Computed values

Calculations on hexagonal Ni3Sn (8 GPa) with hybrid DFT (HSE06) yield an electronic density of states near the Fermi level (within about 0.2 eV) of 0.295 states/eV per atom. With MACE-MPA-0 (machine-learned potential), we obtain for the Ta-Cu-Al compound TaCu6Al5 [Cmmm] a lowest optical-branch frequency at the BZ center (negative for an imaginary mode) of 14.42 cm⁻¹. With DFT (r2SCAN), we obtain for niobium vanadium carbide (Nb4VC4) [I4/m] a heat of formation of -0.70 eV per atom. Calculations on HfFe6Ge4Si2 [P6/mmm] with DFT (LDA) (remark: doubtful) yield an electronic density of states near the Fermi level (within about 0.4 eV) of 0.945 states/eV per atom and a largest local magnetic moment (spin contribution) of 1.239 μB. With DFT (r2SCAN), we obtain for strontium cadmium silicide (Sr3Cd4Si2) [C2/m] an avg. NN distance at the Cd site (3 neighbors) of 2.754 Å. With MACE-MPA-0 (machine-learned potential), we obtain for BaAg2SiS3Se [Cmm2] a highest Γ-point phonon frequency of the simulation cell of 488.0 cm⁻¹ and a total energy with respect to the Cm-ordered phase of 1.239 meV per atom. With vdW-DF-cx, we obtain for Cl [Cmce] (at 1.5 GPa) (remark: doubtful) a hole conductivity effective mass (directional harmonic mean) of 2.942 m0. Calculations on LuPo [P63/mmc] with DFT (r2SCAN) yield a volume of 30.3 A^3/atom. When LuPo (Fm-3m) is measured, the volume is 29.20 Å³/atom (diffraction). With DFT (PBEsol), we obtain for the Mg-Mn-Co-Pt compound MgMnCoPt [P-42m] a computed Eg of 0.00 eV. With LDA (VWN), we obtain for 1T-palladium diselenide an electronic density of states near the Fermi level (within about 0.2 eV) of 0.417 states/eV per atom and an average vF of 5.464 10⁵ m/s. With DFT (r2SCAN), we obtain for lutetium yttrium oxide (Lu3YO6) [R-3] (in the Lu3ScO6 lattice) (remark: doubtful) a hole conductivity effective mass (directional harmonic mean) of 1.803 m0. Calculations on ordered Cd0.8Zn0.2S0.2Te0.2Se0.6 [C2] (+1.6% strain applied along the [010] axis) with hybrid DFT (HSE06) yield a computed min. direct gap of 1.468 eV. With HSE06+D3(BJ), we obtain for C4Br2F6Te [C2/c] a computed min. direct gap of 3.645 eV and a hole conductivity effective mass (directional harmonic mean) of 2.034 m0. Calculations on NaO2Cl [Cmcm] with SevenNet-0 (machine-learned potential) (remark: doubtful: it relaxed to a cell whose proportions differ from the given one's by over 8%; without LO-TO splitting) yield a highest-frequency Γ mode without LO–TO splitting of 780 cm⁻¹. With hybrid DFT (HSE06), we obtain for strontium gold phosphide (Sr2AuP) [R3m] a mass per unit volume of 5.154 g/cm^3, a nearest-neighbor distance averaged over all atoms of 3.096 Å, a lattice parameter along the a axis of 4.450 Å, a lattice parameter c of 22.72 Å and an avg. NN distance at the Sr site (6 neighbors) of 3.204 Å. Calculations on the Ta-Pd compound Ta7Pd [Pm-3] with SevenNet-0 (machine-learned potential) yield a volume of 18.2 A^3/atom. With HISS, we obtain for Ga6AlPSb6 [Imm2] a computed min. direct gap of 1.283 eV. With DFT (LDA), we obtain for C3H3BrN2O3 [P21/m] (remark: doubtful: it includes the strain energy of another functional's geometry) a heat of formation of -0.29 eV per atom. Calculations on nitrogen [P63/mmc] with DD-r2SCANH yield a computed min. direct gap of 14.59 eV. Experimentally, N2 (Pa-3) has an optical gap of 8.5 eV (film, 6 K, VUV absorption). With DFT (PBEsol), we obtain for Sc5HfAu4 [P4/mmm] an electronic density of states near the Fermi level (within about 0.2 eV) of 0.847 states/eV per atom, a G_VRH of 42.87 GPa, a Young's modulus (Voigt–Reuss–Hill average) of 113.2 GPa, a C11 of 150.1 GPa, a C12 of 81.22 GPa and a C13 of 86.71 GPa. Calculations on 3R-MoSe2 [R3m] (+2% uniaxial strain along [0001]) with rev-vdW-DF2 yield a hole conductivity effective mass (directional harmonic mean) of 1.055 m0, an energy difference ΔE with respect to the unstrained lattice of 0.777 meV per atom and a σ (uniaxial, tension positive) of 0.720 GPa. Experiment gives MoSe2 (phase not stated) a hole mass of 0.75 m_e (monolayer, spin-resolved, heavier of two spin-split valence bands). Calculations on carbon dioxide [Fm-3m] with DFT (LDA) yield a heat of formation of 1.99 eV per atom. Calculations on ThSi2-type yttrium disilicide [I41/amd] with hybrid DFT (HSE06) (remark: doubtful: it includes the strain energy of another functional's geometry) yield a heat of formation of -0.56 eV per atom. With DFT (r2SCAN), we obtain for indium gallium sulfide (InGaS3) [P61] a lattice parameter along the a axis of 6.769 Å, a lattice parameter c of 18.06 Å, a mass per unit volume of 3.903 g/cm^3 and a nearest-neighbor distance averaged over all atoms of 2.313 Å. Measurements on it find a = 6.6, c = 17.9 Å (hexagonal, single crystal, 100 K, single-crystal X-ray diffraction).